La4Mg3Sn in R-3m / r²SCAN / atomic volume: 31.3 A^3/atom
KLi3Pa2Se6 in C2/m / r2SCAN+rVV10 / atomic volume: 25.8 A^3/atom
Sr2In4Ga3Al in P-4m2 / r²SCAN / atomic volume: 25.1 A^3/atom
Tl3PbIn3Br8 in R-3m / r2SCAN+rVV10 / atomic volume: 37.7 A^3/atom
HfTiNbPd in P4mm / r²SCAN / atomic volume: 17.6 A^3/atom
K2ScTe3O12 in R-3m / r²SCAN / atomic volume: 15.0 A^3/atom
K3DyY2Se6 in C2/m / r2SCAN+rVV10 / atomic volume: 28.5 A^3/atom
YCo2In in Pmma / r²SCAN / atomic volume: 18.2 A^3/atom
DyRh3B in Pm-3m / r²SCAN / atomic volume: 14.5 A^3/atom; vs experimental value: volume 14.48 Å³/atom (diffraction)
BaPdGa6 in P4/mmm / r²SCAN / atomic volume: 20.2 A^3/atom
CsRbAl2I8 in R-3 / r2SCAN+rVV10 / atomic volume: 45.4 A^3/atom
Ag3TcBr7 in Cm / r2SCAN+rVV10 / atomic volume: 28.2 A^3/atom
NaAlF5 in C2/c / r²SCAN / atomic volume: 13.1 A^3/atom
ZrVCr in Imma / r²SCAN / atomic volume: 16.5 A^3/atom
CaInNbO5 in C2/c / r²SCAN / atomic volume: 15.1 A^3/atom
PuRuGaH2 in Cmcm / r²SCAN / atomic volume: 12.5 A^3/atom
Ti3Rh2 in P4/mmm / r²SCAN / atomic volume: 15.1 A^3/atom
Nb2MoIr in P4/mmm / r²SCAN / atomic volume: 16.4 A^3/atom
Ag3(PO4)2 in P-1 / r²SCAN / atomic volume: 13.1 A^3/atom
BaCaTiO4 in P21/m / r²SCAN / atomic volume: 16.8 A^3/atom
Li4Mn5O10 in P-1 / r2SCAN+U / atomic volume: 9.6 A^3/atom
C14H10ClP in P21 / r2SCAN+rVV10 / atomic volume: 10.4 A^3/atom
Sn5W8O22 in P63/m / r2SCAN+U / atomic volume: 13.8 A^3/atom
BaFe2Si2 in I4/mmm / r²SCAN / atomic volume: 20.3 A^3/atom